{"formula": "HfVGe", "sg": "I4/mmm", "xc": "r²SCAN", "atomic volume [Å³ per atom]": 16.6}
{"formula": "PbPd₂Sc", "sg": "Fm3̄m", "xc": "r²SCAN", "atomic volume [Å³ per atom]": 18.3}
{"formula": "cubic O₃SnSr", "sg": "Pm3̄m", "xc": "r²SCAN", "atomic volume [Å³ per atom]": 13.4, "lab value": "O3SnSr (Pnma): volume = 13.07 Å³/atom (diffraction)"}
{"formula": "Al₃₂Ge₁₅S₁₆Sn", "sg": "P4̄", "xc": "r2SCANh", "atomic volume [Å³ per atom]": 22.0}
{"formula": "Sc₂Se₃", "sg": "Fddd", "xc": "r2SCANh", "atomic volume [Å³ per atom]": 24.2}
{"formula": "NaIr2Si2", "sg": "I4/mmm", "xc": "r²SCAN", "atomic volume [Å³ per atom]": 16.3}
{"formula": "IrNiZr", "sg": "P6₃/mmc", "xc": "r²SCAN", "atomic volume [Å³ per atom]": 15.0}
{"formula": "Al₈Fe₄Sm", "sg": "I4/mmm", "xc": "r²SCAN", "atomic volume [Å³ per atom]": 14.8}
{"formula": "B₄ScTi", "sg": "P6/mmm", "xc": "r²SCAN", "atomic volume [Å³ per atom]": 9.2}
{"formula": "Be₂O₇Rb₂Si₂", "sg": "Pnn2", "xc": "r²SCAN", "atomic volume [Å³ per atom]": 14.7}
{"formula": "Ca₄₈GaGe₇O₆₄", "sg": "Fm3̄m", "xc": "r²SCAN", "atomic volume [Å³ per atom]": 13.9}
{"formula": "B₆Mo₂V₃", "sg": "Cmmm", "xc": "r²SCAN", "atomic volume [Å³ per atom]": 9.2}
{"formula": "IrRu₅", "sg": "P6̄2m", "xc": "r²SCAN", "atomic volume [Å³ per atom]": 13.6}
{"formula": "Ho₅Ir₃", "sg": "P6₃/mcm", "xc": "r²SCAN", "atomic volume [Å³ per atom]": 22.6}
{"formula": "Ac2Cu3", "sg": "Cmcm", "xc": "r²SCAN", "atomic volume [Å³ per atom]": 24.9}
{"formula": "tetragonal Cu₂S", "xc": "r²SCAN", "atomic volume [Å³ per atom]": 14.6, "lab value": "volume = 15.02 Å³/atom (diffraction)"}